When F on the O site in GaInBa2O5 (Imma) (8g (0.25, 0.01, 0.25)) is calculated with r2SCAN with HSE06 band edges (remark: further charges may be stable), the (+/0) level relative to the valence band maximum is 2.89 eV.
When GaCuZr4 (P4/mcc) is calculated with r2SCAN meta-GGA (remark: metallic, and in good metals electrons carry most of the heat), the longitudinal sound velocity is 4.59 km s⁻¹, the shear-wave speed c_s is 1.96 km s⁻¹, the average sound velocity is 2.22 km s⁻¹, the Debye temperature is 244 K and the minimum lattice thermal conductivity is 0.65 W/(m·K).
When Ni on the Sb site in AgSbF6 (Ia-3) (in the growth limit that most favours this defect) is calculated with r2SCAN with HSE06 band edges (remark: further charges may be stable), the formation energy for E_F in the middle of the band gap is -0.32 eV.
When Pt5Ni4 (I4/mmm) is calculated with r2SCAN+SOC, the orbital magnetic moment of nickel with spins along c is 0.014 μB and the m_orb(Ni) for M ∥ a is -0.001 μB.
When CrRh3Se4 (P-43m) is calculated with r2SCAN+SOC, the orbital magnetic moment of chromium with spins along c is 0.012 μB, the m_orb(Cr) for M ∥ a is 0.010 μB and the m_orb(Rh) for M ∥ a is 0.008 μB.
When IrCdSr3O6 (R-3c) is calculated with r2SCAN meta-GGA, the magnitude of the spin contribution to the iridium magnetic moment in the presence of SOC is 0.07 μB and the net spin moment μ_S from a spin-orbit calculation is 0.15 μB per formula unit.
When InLaOSe2 (P4/nmm) is calculated with HSE06+SOC, the intrinsic S_cc(900 K) is -27 μV K⁻¹.
We ran HSE06+SOC on the interface of In0.1875Al0.8125N with Al0.5625Ga0.4375N, coherently strained to (0001)-oriented GaN (remark: this method failed a lab check: barrier for holes) and found that its valence band discontinuity ΔE_v (positive if higher in In0.1875Al0.8125N) is -0.069 eV.
We ran r2SCAN meta-GGA on the 197Au Mössbauer spectrum of Ca2AuP (P21/m) and found that its electric quadrupole splitting at the gold nucleus is 3.49 mm/s, its V_zz at the Au nucleus is 31.9 ×10²¹ V/m² and its Au-site field-gradient asymmetry parameter is 0.44.
When Bi2Te2S (P21/m) is calculated with HSE06+SOC, the intrinsic S at T = 300 K along the principal axis with the smallest σ is -45 μV K⁻¹.
When Cu2AgPSe4 (I-42m) is calculated with GW (G₀W₀@r2SCAN), the calculated band gap E_g is 1.15 eV.
We ran HSE06+SOC on holes in CaSnO3 (Cmcm) and found that its thermoelectric power at 300 K and a carrier density of 1e+18 cm⁻³ is 763 μV K⁻¹, its thermoelectric power at 300 K and a carrier density of 1e+19 cm⁻³ is 565 μV K⁻¹, its thermoelectric power at 300 K and a carrier density of 1e+20 cm⁻³ is 369 μV K⁻¹ and its thermoelectric power at 300 K and a carrier density of 1e+21 cm⁻³ is 187 μV K⁻¹.
We ran r2SCAN+SOC on AlFeTa (Amm2) and found that its MAE per unit volume is 0.63 MJ/m³, its MAE is 0.17 meV per magnetic atom, its magnetocrystalline anisotropy field μ₀H_A is 6.0 T, its magnetic hardness parameter √(K/(μ₀M_s²)) is 3.40 and its theoretical maximum energy product is 14 kJ/m³.
We ran G₀W₀@r2SCAN on DyVO4 (I41/amd) (on the r2SCAN structure) (remark: 4f levels left out) and found that its calculated band gap E_g is 4.93 eV. Measurements on it find a band gap of 3.65 eV (powder, diffuse reflectance).
When OsY2B6 (Pbam) is calculated with r2SCAN meta-GGA, the V_zz at the Os nucleus is 5.56 ×10²¹ V/m², the Os-site field-gradient asymmetry parameter is 0.88, the Os quadrupolar coupling magnitude is 116 MHz and the highest-frequency Os NQR line is 64.8 MHz.
We ran r2SCAN meta-GGA on Ba2AuAl7 (P-4m2) and found that its Au quadrupolar coupling magnitude is 134 MHz and its highest-frequency Au NQR line is 67.0 MHz.